{"formula": "tetragonal Nb2Co3NiSi4", "sg": "P-4m2, no. 115", "xc": "vdW-DF-cx", "DOS near EF (about ±0.2 eV) [states/eV per atom]": 0.614, "spin polarisation of the electronic states near the Fermi level [%]": 1.52, "maximum site-projected spin moment [μB]": 0.078}
{"formula": "tetragonal Ni12AlSi3", "sg": "P4/mmm, no. 123", "xc": "BEEF-vdW", "DOS near EF (about ±0.4 eV) [states/eV per atom]": 0.868}
{"formula": "trigonal MgNb2O6", "sg": "P-31m, no. 162", "case": "on the lattice of MgV2O6", "xc": "GW (G0W0@r2SCAN)", "calculated smallest direct gap [eV]": 4.985, "expt.": "unstrained MgNb2O6 (Pbcn): optical gap 4.2 eV (single crystal, 15 K, optical absorption edge)"}
{"formula": "monoclinic Lu2Cr2C3", "sg": "C2/m, no. 12", "case": "-1.6% biaxial strain in the (100) plane", "xc": "r2SCAN meta-GGA", "cell volume per atom [Å^3/atom]": 12.5}
{"formula": "tetragonal Pb2Mg2SSe3", "sg": "P4mm, no. 99", "case": "at 6 GPa", "xc": "WC", "calculated smallest direct gap [eV]": 0.801}
{"formula": "monoclinic V10Ru", "sg": "C2/m, no. 12", "xc": "HSE06 hybrid DFT", "E_f [eV/atom]": -0.19}
{"formula": "sillenite Bi12TiO20", "xc": "HSE06 hybrid DFT", "calculated smallest direct gap [eV]": 4.032}
{"formula": "rhombohedral Ce2Rh3Al", "sg": "R-3m, no. 166", "case": "on the lattice of La2Rh3Al", "xc": "DFT (PBEsol)", "bulk modulus B0 [GPa]": 105}